Calculated properties

[WC] TaN (space group P63/mmc): theoretical bandgap energy = 0.00 eV; vs experiment: TaN (ε, hexagonal, P-62m): band gap = 0 eV (a metal, no gap)
[DFT-r2SCAN] TiNbCuAl5 (space group P4/mmm), -1% biaxial strain in the (001) plane: theoretical bandgap energy = 0.00 eV
[PW91] Ga2AlN3 (space group P63mc): theoretical bandgap energy = 2.64 eV; vs experiment: Ga2AlN3 (alloy, P63mc): band gap = 4.09 eV (film, photoluminescence peak)
[rev-vdW-DF2] tetragonal LiSbO2 (space group #99): theoretical bandgap energy = 1.37 eV
[DFT-r2SCAN] InGaAl2As2Sb2 (space group Pm), +2.4% biaxial strain in the (001) plane: theoretical bandgap energy = 0.00 eV
[PBE0] orthorhombic Pb2TiSnO6 (space group #38): theoretical bandgap energy = 3.94 eV
[PBE0@PBE] Mg3Cd2Zn3S8 (space group Cmm2): theoretical bandgap energy = 3.98 eV
[HSEsol] TiO2 (space group P42/nmc), at 8 GPa: theoretical bandgap energy = 3.84 eV; vs experiment: TiO2 (TiO2(B)): band gap = 3.0 eV (n-type)
[LAK] cubic ordered BaTe0.25Se0.75 (space group #221): theoretical bandgap energy = 2.38 eV
[DFT (LDA)] trigonal BaMg2Bi2 (space group #164): theoretical bandgap energy = 0.62 eV
[MS2] CsCl-type AuTi: theoretical bandgap energy = 0.00 eV
[DFT-PBEsol] orthorhombic SrPbPI (space group #25) (remark: doubtful: the gap is so narrow that the bands may be crossed or inverted): theoretical bandgap energy = 0.05 eV
[DFT-r2SCAN] monoclinic Ni3Sn3Sb (space group #8), biaxially strained by +1.5% in the (100) plane: theoretical bandgap energy = 0.00 eV
[DFT-PBEsol] tetragonal CsHgIBr2 (space group #123): theoretical bandgap energy = 0.00 eV
[revPBE] tetragonal ordered Ta0.5Nb0.5 (space group #129), P4/nmm ordering, 25% unlike pairs: theoretical bandgap energy = 0.00 eV
[GW (G0W0@PBE)] hexagonal LiBeAs (space group #194): theoretical bandgap energy = 1.93 eV
[GW (G0W0@PBE)] orthorhombic ordered Ga0.5Al0.5P0.5As0.5 (space group #25): theoretical bandgap energy = 1.78 eV
[DFT-PBE] tetragonal ordered Ti0.5Zr0.5O2 (space group #115): theoretical bandgap energy = 2.37 eV; vs experiment: Ti0.5Zr0.5O2 (alloy, Pbcn): band gap = 3.65 eV (diffuse reflectance at room temperature)
[HSE06@PBE] hexagonal ordered YIn0.5Ga0.5O3 (space group #187): theoretical bandgap energy = 3.67 eV
[HSE06@PBE] trigonal ordered Mg0.5Zn0.5O (space group #156): theoretical bandgap energy = 3.47 eV; vs experiment: Mg0.5Zn0.5O (alloy, P63mc): band gap = 4.5 eV (film)
[HSE03] Cu2InAlO4 (space group P2/m): theoretical bandgap energy = 2.26 eV
[DFT-HSE06] FeSi-type ruthenium monosilicide (space group #198), -2.25% equibiaxial strain in (001), other strain components zero (remark: doubtful: the step to a band edge, which was taken from another method's bands, may not hold here): theoretical bandgap energy = 0.63 eV; vs experiment: unstrained RuSi (P213): band gap = 0.31 eV (activated resistivity)
[revPBE] tetragonal InBN2 (space group #115), ε_[110] = +1.5%, uniaxial: theoretical bandgap energy = 0.66 eV
[DFT-PBE] trigonal KAgBr2 (space group #164): theoretical bandgap energy = 2.26 eV